CsMn2P2 [I4/mmm, #139], no spin
functional: DFT (PBEsol)
lattice constant a: 3.838 Å
lattice constant c: 13.90 Å
density: 4.943 g/cm³
mean distance to the nearest neighbour: 2.482 Å
experimental value: CsMn2P2 (I4/mmm): a = 4.095, c = 14.204 Å (298 K, X-ray powder diffraction)

TaNbC2 [P-6m2, #187]
functional: PET-OMat-S (machine-learned potential)
lowest optical phonon at the zone centre (negative if imaginary): 183.9 cm⁻¹

Fe3PdB2 [Fmm2, #42]
functional: PET-OMat-S (machine-learned potential)
remark: without LO-TO splitting
highest zone-center phonon frequency: 479 cm-1

InBNAs [R3m, #160]
functional: PET-OMat-S (machine-learned potential)
lowest optical phonon at the zone centre (negative if imaginary): 96.75 cm⁻¹

TiO2-B
functional: MS2
computed smallest direct gap: 3.339 eV
experimental value: TiO2 (anatase, I41/amd): smallest direct gap 3.5 eV

Fe3Co2 [Fmmm], +1.5% biaxial strain in the (001) plane
functional: EAM (force field)
volume: 11.7 Å³/atom

Ca2Fe2O5 [Cc, #9]
functional: PBE+U
net magnetic moment: 0.00 μB/atom

stishovite (SiO2) [P42/mnm, #136], -3% uniaxial strain along [100]
functional: GW (G₀W₀@PBE)
computed smallest direct gap: 8.126 eV
experimental value: unstrained SiO2 (P42/mnm): optical gap 8.75 eV (single crystal, 290 K, optical absorption threshold)